chalcopyrite silver gallium ditelluride was studied in DFT (PBEsol), where its average volume per atom equals 30 Å³/atom. In experiments on AgGaTe2 (I-42d), the volume is 29.51 Å³/atom (diffraction).

Within rSCAN, Au2S (Pn-3m) (at 2 GPa) is found to have an average volume per atom of 24 Å³/atom. Experimentally, Au2S (Pn-3m) at ambient pressure has a volume of 21.09 Å³/atom (diffraction).

Within rev-vdW-DF2, carbon (C) (R$\bar{3}$m) (P = 4 GPa) is found to have an average volume per atom of 8 Å³/atom. Measurements on C (Fd-3m) at ambient pressure find a volume of 5.67 Å³/atom (313 K, diffraction).

delta-TiCu (P4/mmm) was studied in DFT-LDA, where its average volume per atom equals 13 Å³/atom. In experiments on it, the volume is 14.08 Å³/atom (diffraction).

face-centered cubic titanium (biaxially strained by +1.6% in the (111) plane) was studied in PET-OMAD-S (machine-learned potential), where its average volume per atom equals 17 Å³/atom. In experiments on unstrained Ti (P63/mmc), the volume is 17.66 Å³/atom (diffraction).

Within DFT-LDA, Al$_{2}$Ti (Cmcm) is found to have an average volume per atom of 15 Å³/atom. Experimentally, Al2Ti (Cmmm) has a volume of 16.09 Å³/atom (diffraction).

ZrNb2C3 (P-3m1) was studied in r2SCAN meta-GGA, where its average volume per atom equals 12 Å³/atom.

Mg$_{2}$BaSb$_{2}$ (P$\bar{3}$m1) was studied in DFT (PBEsol), where its average volume per atom equals 32 Å³/atom. Experimentally, it has a volume of 31.92 Å³/atom (diffraction).

ordered Sc$_{0.5}$In$_{0.5}$N (P$\bar{4}$m2) (biaxially strained by +1% in the (001) plane) was studied in PET-OMAD-S (machine-learned potential), where its average volume per atom equals 15 Å³/atom.

rock-salt PbSe (Fm-3m) (+2.4% uniaxial strain along [001]) was studied in PET-OMat-S (machine-learned potential), where its average volume per atom equals 31 Å³/atom. As measured, unstrained PbSe (Fm-3m) has a volume of 28.67 Å³/atom (298 K, diffraction).

Within PET-OMAD-S (machine-learned potential), SrP (P-62m) is found to have an average volume per atom of 27 Å³/atom. In experiments on it, the volume is 28.14 Å³/atom (diffraction).

Within PET-OMat-S (machine-learned potential), aluminium antimonide (AlSb) is found to have an average volume per atom of 30 Å³/atom. Measurements on it find a volume of 28.86 Å³/atom (diffraction).

zinc monoselenide (ZnSe) (biaxially strained by -1.6% in the (001) plane) was studied in DFT (PBEsol), where its average volume per atom equals 22 Å³/atom. Measurements on unstrained ZnSe (F-43m) find a volume of 22.55 Å³/atom (diffraction).

Within RPBE, δ′-niobium(III) nitride (P6$_{3}$/mmc) (P = 4 GPa) is found to have an average volume per atom of 11 Å³/atom. Experimentally, NbN (P63/mmc) at ambient pressure has a volume of 10.55 Å³/atom (diffraction).

Within PET-OMAD-S (machine-learned potential), L12 Ni$_{3}$Ge is found to have an average volume per atom of 11 Å³/atom.

aluminium arsenide (AlAs) (uniaxial strain ε = +4.5% along [001]) was studied in SevenNet-0 (machine-learned potential), where its average volume per atom equals 24 Å³/atom. In the lab, unstrained AlAs (F-43m) shows a volume of 22.67 Å³/atom (diffraction).

PtZn (Pm$\bar{3}$m) was studied in DFT (PBE), where its average volume per atom equals 15 Å³/atom. In experiments on PtZn (P4/mmm), the volume is 14.40 Å³/atom (diffraction).

Within optB88-vdW, gray antimony (Sb) is found to have an average volume per atom of 32 Å³/atom. Measurements on it find a volume of 29.96 Å³/atom (4 K, diffraction).

Ti2AlN (P63/mmc) (-1.2% biaxial strain in the (0001) plane) was studied in PET-OMAD-S (machine-learned potential), where its average volume per atom equals 13 Å³/atom.

fluorite-type cobalt disilicide (uniaxial strain ε = -1% along [001]) was studied in optB88-vdW, where its average volume per atom equals 13 Å³/atom. In the lab, unstrained CoSi2 (Fm-3m) shows a volume of 12.87 Å³/atom (diffraction).

ordered Si$_{0.5}$Ge$_{0.5}$ (Imm2) was studied in GFN1-xTB (tight binding), where its average volume per atom equals 24 Å³/atom.

anatase titanium(IV) oxide (I4$_{1}$/amd) (P = 4.5 GPa) was studied in DFT-LDA, where its average volume per atom equals 11 Å³/atom. In the lab, TiO2 (I41/amd) at ambient pressure shows a volume of 12.01 Å³/atom (diffraction).

In$_{2}$BP$_{2}$As (I$\bar{4}$m2) was studied in DFT (PBEsol), where its average volume per atom equals 21 Å³/atom.

Within r2SCAN meta-GGA, LaCu2 (P6/mmm) (+0.8% uniaxial strain along [0001]) is found to have an average volume per atom of 21 Å³/atom. In experiments on unstrained LaCu2 (P6/mmm), the volume is 20.76 Å³/atom (diffraction).

rock-salt ScSe (Fm-3m) was studied in DFT (PBEsol), where its average volume per atom equals 20 Å³/atom. Measurements on it find a volume of 20.09 Å³/atom (diffraction).

Within r2SCAN meta-GGA, CsCl-type RuV is found to have an average volume per atom of 13 Å³/atom. Experiment gives it a volume of 13.50 Å³/atom (diffraction).

Within PW91, hcp Mg (P63/mmc) is found to have an average volume per atom of 23 Å³/atom. Experiment gives Mg (P63/mmc) a volume of 23.79 Å³/atom (diffraction).

Within rSCAN, zinc-blende cadmium(II) selenide (uniaxial strain ε = -2.4% along [001]) is found to have an average volume per atom of 29 Å³/atom. Experiment gives unstrained CdSe (P63mc) a volume of 28.05 Å³/atom (diffraction).

bcc elemental lithium was studied in DFT (PBEsol), where its average volume per atom equals 20 Å³/atom. As measured, it has a volume of 21.63 Å³/atom (293 K, diffraction).

3C-SiC (F-43m) was studied in PET-OMAD-S (machine-learned potential), where its average volume per atom equals 10 Å³/atom. Experiment gives it a volume of 10.35 Å³/atom (diffraction).

ordered CdTe$_{0.5}$S$_{0.5}$ (P$\bar{4}$m2) was studied in PET-OMAD-S (machine-learned potential), where its average volume per atom equals 29 Å³/atom.

4H hexagonal metallic silver (biaxially strained by -1.5% in the (0001) plane) was studied in DFT-LDA, where its average volume per atom equals 16 Å³/atom. Measurements on unstrained Ag (P63/mmc) find a volume of 18.04 Å³/atom (diffraction).